DFT results

[DFT-PBEsol] cubic Al4N3P (P-43m), N_P (q = 0) center, 64-site supercell, all Δμ = 0 relative to the elemental phases: ΔEf = -3.33 eV
[PBE0@PBE] wurtzite GaAs (P63mc), (11-20) surface, 4.1 Å film: calculated E_gap = 3.21 eV [experimental value: bulk GaAs (cubic (Td)): band gap = 1.5 eV (single crystal, direct)]
[DFT-PBEsol] monoclinic Pb3Se2Te (P2_1/m): cell parameter a = 7.602 Å, lattice constant b = 4.395 Å, length of lattice vector c = 10.77 Å, ρ = 8.372 g/cm³, average nearest-neighbor distance ⟨dNN⟩ = 3.083 Å, interaxial angle β in the conventional cell = 90.04 degrees
[MACE-MPA-0 (machine-learned potential)] CuPt-type In0.5Ga0.5As, Sn_In center, 1 of 7 replaced: substitution energy = 0.67 eV
[DFT-PBEsol] rhombohedral Al3Ni2 (R-3m): average DOS within approximately ±0.2 eV of the Fermi level = 0.389 states/eV per atom
[BLYP] CuPt-ordered Ga0.5Al0.5As (11-20) surface, 16.0 Å slab: electron affinity = 3.67 eV
[HSE06@PBE] orthorhombic ordered Cd0.5Hg0.5S (100) surface (Pmn2_1), 12.7 Å slab: ionization potential = 6.34 eV
[DFT-PBEsol] W2MoS6, Mo_S (q = 0) center (next to 2 Mo and 1 W) in a sheet, supercell of 27 atoms (remark: doubtful): largest on-site spin moment = 1.387 μ_B
[DFT-r2SCAN] tetragonal ordered CsPbBr0.5Cl2.5 (I4/mmm): electron effective mass = 0.26 m_0
[MACE-MPA-0 (machine-learned potential)] cubic ordered CdSe0.25S0.75 (P-43m): Debye temperature (elastic) = 190.2 K
[DFT-PBE] orthorhombic IrNi2Au (Pmmm): polycrystalline Poisson's ratio ν (Hill average) = 0.332, speed of sound (longitudinal, polycrystalline) = 4.354 km/s, transverse wave speed cT in a polycrystalline solid = 2.184 km/s, Debye temperature (elastic) = 305.4 K
[DFT (LDA)] orthorhombic ordered W0.5Mo0.5O3 (Pmn2_1): mh* (harmonic average over directions) = 1.780 m_0
[DFT-r2SCAN] monoclinic ordered ZrAs1.5P0.5 (Pm): average DOS within approximately ±0.4 eV of the Fermi level = 0.161 states/eV per atom
[PET-OMat-S (machine-learned potential)] trigonal Na3AsP2H18 (P-3m1): bulk modulus B = 17 GPa
[PBE+D3(BJ)] monoclinic Mo3ReS4Te4 (Pm), V_Te (q = 0) center (site 2 of 4), supercell of 24 atoms: average DOS within approximately ±0.4 eV of the Fermi level = 0.238 states/eV per atom
[DFT (LDA)] GeSi2C2Sn (I-4m2), Bi substituting for Sn, 1 in 5: average DOS within approximately ±0.4 eV of the Fermi level = 0.137 states/eV per atom
[PET-OMat-S+D3(BJ) (machine-learned potential)] monoclinic HfSn2SSe5 (Cm), 2D sheet, 2-layer: energy of cleavage = 0.37 J m⁻²
[DFT-PBEsol] trigonal Cs4IrCuC4 (P-3m1): E_f = 0.21 eV per atom
[DFT-r2SCAN] LiPdGaCl6 (P-31c), Ge substituting for Ga, 1 in 4: average DOS within approximately ±0.4 eV of the Fermi level = 0.455 states/eV per atom
[WC] ZnTe (110) surface, 8.7 Å slab: ionization potential = 5.26 eV [experimental value: ionisation energy = 5.76 eV ((110) face)]
[PET-MAD-S 1.6 (machine-learned potential)] trigonal RuCu2Al6 (P-3m1): lowest zone-centre optic mode frequency (negative when imaginary) = 90.93 cm^-1
[HSE06@PBE] tetragonal ordered Ga0.8Al0.2N (100) surface (I-4), 3.5 Å slab: electron affinity = 4.09 eV
[DFT-r2SCAN] Mg3SSeTe (P3m1), (11-20) surface, 6.4 Å film: electron affinity = 2.94 eV
[DFT-PBE] trigonal TaSiC2 (P3m1), Ga_Si center (site 2 of 3), 1 of 12 replaced: substitution energy = 1.44 eV
[DFT-PBE] Al3Co, (111)-oriented film, t ≈ 11 Å, outermost Al atoms replaced with Ag: work function φ = 4.74 eV
[DFT-PBEsol] orthorhombic Nb2O5 (Pbam), N_O center (site 3 of 3), 1 of 20 replaced: total spin moment per cell = 1.004 μ_B, largest on-site spin moment = 0.462 μ_B
[HSE06@PBE] chalcopyrite AgGaS2 (110) surface, 10.0 Å slab: electron affinity = 3.97 eV
[DFT-r2SCAN] B2 RuAl (110) surface, 4.2 Å slab: average DOS within approximately ±0.2 eV of the Fermi level = 1.392 states/eV per atom
[revPBE] Fe4Co, (100)-oriented film, approximately 11 Å thick, {211} in cubic notation: magnetization M = 2.39 μ_B/atom
[WC] rock-salt LuBi (Fm-3m), (001) surface, 12.3 Å film: average DOS within approximately ±0.2 eV of the Fermi level = 0.157 states/eV per atom
[MACE-MPA-0 (machine-learned potential)] Sc3Al2InN6 (C2/m): transverse wave speed cT in a polycrystalline solid = 5.045 km/s, Debye temperature (elastic) = 755.7 K
[DFT-PBE] Rb2O (R-3m), (10-11) surface, 7.3 Å film: surface formation energy = 0.16 J m⁻²